First-principles data

Compound	Symmetry	System	Functional	Remark	Result	observed
V2Mn3Al	Cmmm	-0.8% uniaxial strain along [100]	PET-OMat-S (machine-learned potential)	-	min. optical phonon freq. at Γ (imag. as negative) 167.8 cm-1	-
TaVWRu	P4mm	-	DFT-PBEsol	-	min. optical phonon freq. at Γ (imag. as negative) 124.5 cm-1	-
ZnCdSSe	Cm	-0.5% biaxial strain in the (001) plane	BLYP+D3(BJ)	-	strain energy 0.295 meV atom⁻¹; average in-plane normal stress (+ tensile, − compressive) -0.390 GPa	-
Cu$_{4}$AlGaS$_{6}$	Cm, monoclinic	(001)-plane biaxial strain: +1.2%	r2SCAN+D4	-	V/N 18 Å³ per atom	-
AlSb2O4Br	P4/mmm	-	hybrid DFT (HSE06)	-	enthalpy of formation -1.5 eV atom⁻¹	-
TiMo$_{2}$Ga$_{9}$	Fmmm, orthorhombic	-	vdW-DF3-opt1	-	near-Fermi-level density of states (DOS, window half-width ≈ 0.4 eV) 0.423 states/eV per atom	-
BaSrIn4O8	P-31m	-	EV93	-	effective mass of electrons 0.33 m0	-
Be$_{4}$TeS$_{3}$	Pm, monoclinic	-	rVV10	without LO-TO splitting	top zone-centre optical mode 616 cm-1	-
NbWC	P4/nmm, tetragonal	-	rSCAN	-	computed electronic band gap 0.0 eV	-
Zr$_{6}$Sn$_{2}$O	P-3m1, trigonal	-	hybrid DFT (HSE06)	-	near-Fermi-level density of states (DOS, window half-width ≈ 0.2 eV) 0.593 states/eV per atom	-
YScSe$_{2}$	P4/mmm, tetragonal	-	hybrid DFT (HSE06)	-	enthalpy of formation -1.8 eV atom⁻¹	-
Cu$_{2}$GaFeTe$_{4}$	I-4, tetragonal	-	DFT (LDA)	-	V/N 25 Å³ per atom	-
CuBOSe	Cc, monoclinic	pressure: 1.5 GPa	hybrid DFT (HSE06)	-	computed electronic band gap 2.3 eV	-
GaAl$_{2}$Sb$_{3}$	Cmc2$_{1}$, orthorhombic	-	DFT-PBEsol	-	enthalpy of formation -0.1 eV atom⁻¹	-
CdGaAsS	R3m, rhombohedral	-	WC	-	effective mass of electrons 0.04 m0	-
Cs$_{2}$PoBr$_{6}$	Fm-3m, cubic	-	DFT-PBEsol	-	enthalpy of formation -1.3 eV atom⁻¹	-
ZrTiAgIn	P4mm, tetragonal	-	mBEEF	doubtful: it includes the strain energy of another functional's geometry	enthalpy of formation -0.2 eV atom⁻¹	-
tetragonal strontium titanium trioxide	-	+2% [100] uniaxial strain	TASK	-	computed smallest valence-to-conduction band gap at the same k-point 2.613 eV	unstrained SrTiO3 (perovskite, I4/mcm): band gap = 3.26 eV (single crystal, 3 K, optical absorption)
Al$_{3}$GaSb$_{2}$Bi$_{2}$	Fmm2, orthorhombic	uniaxial strain ∥ [010]: -3%, transverse dimensions constant	DFT-PBEsol	-	strain energy 7.902 meV atom⁻¹; uniaxial normal stress (compression negative) -2.843 GPa	-
CuAsS	P-3m1	-2.4% biaxial strain in the (10-10) plane	MACE-MPA-0 (machine-learned potential)	-	strain energy 7.911 meV atom⁻¹; average in-plane normal stress (+ tensile, − compressive) -2.649 GPa	-
B1 yttrium(III) nitride	-	shear strain of +2.4% between the [001] and [110] directions	MACE-MPA-0 (machine-learned potential)	without LO-TO splitting	top zone-centre optical mode 200 cm-1	-
IrOI$_{2}$	Immm, orthorhombic	-	DFT (LDA)	-	near-Fermi-level density of states (DOS, window half-width ≈ 0.2 eV) 0.619 states/eV per atom; avg. Fermi velocity v$_{F}$ 5.030 10⁵ m/s	-
alpha-Bi$_{2}$SeO$_{5}$	-	+0.8% [001] uniaxial strain	rVV10	without LO-TO splitting	top zone-centre optical mode 743 cm-1	-
Ag2SrSnCl6	R3	-	DFT (LDA)	-	enthalpy of formation -1.3 eV atom⁻¹	-